Calculated properties

We ran DFT (LDA) on zinc-blende gallium bismide (F-43m) and found that its V/N is 30.5 Å^3/atom.

We ran revPBE on SrAg2Si2 (I4/mmm) and found that its V/N is 21.2 Å^3/atom. Experimentally, it has a volume of 20.11 Å³/atom (diffraction).

We ran MACE-MPA-0 (machine-learned potential) on AlCu2GaO4 (P-3m1) and found that its V/N is 10.9 Å^3/atom.

When Ti2W5 (Fmmm) is calculated with DFT-PBEsol, the V/N is 15.7 Å^3/atom.

We ran DFT (LDA) on Fe5Ni3 (Cmmm) ((100) biaxial strain, ε = +1.2%) (remark: doubtful) and found that its V/N is 10.3 Å^3/atom.

When Mn2FeNi (P2/m) ((001) biaxial strain, ε = -1.6%) is calculated with CHGNet 0.3.0 (machine-learned potential), the V/N is 10.5 Å^3/atom.

When CoAg2NiAl4 (I4mm) is calculated with SevenNet-l3i5 (machine-learned potential), the V/N is 13.9 Å^3/atom.

When TiNbN2 (P4/mmm) is calculated with MACE-MPA-0 (machine-learned potential), the V/N is 10.3 Å^3/atom.

We ran vdW-DF-cx on diamond (carbon) and found that its V/N is 5.7 Å^3/atom. As measured, it has a volume of 5.67 Å³/atom (diffraction).

We ran PBE+U on colquiriite-type LiCaNiF6 and found that its V/N is 12.5 Å^3/atom.

When L10 FeNi (P4/mmm) is calculated with EAM (force field), the V/N is 11.3 Å^3/atom. In experiments on it, the volume is 11.49 Å³/atom (diffraction).

We ran PET-MAD-S 1.6 (machine-learned potential) on VTiSi2 (Cmmm) and found that its V/N is 13.6 Å^3/atom.

We ran DFT-r2SCAN on Ag2NiSn (Pm) ((001) biaxial strain, ε = +0.75%) and found that its V/N is 16.9 Å^3/atom.

When Cs2Pb2Cl3I3 (Pmm2) (at p = 1 GPa) is calculated with PET-OMAD-S+D3(BJ) (machine-learned potential), the V/N is 38.4 Å^3/atom.

We ran PET-MAD-S 1.6 (machine-learned potential) on Sc3InN4 (I4/mmm) ((001) biaxial strain, ε = +2%) and found that its V/N is 12.0 Å^3/atom.

We ran DFT-PBEsol on WMoO6 (P4cc) ((100) biaxial strain, ε = -0.5%) and found that its V/N is 13.4 Å^3/atom.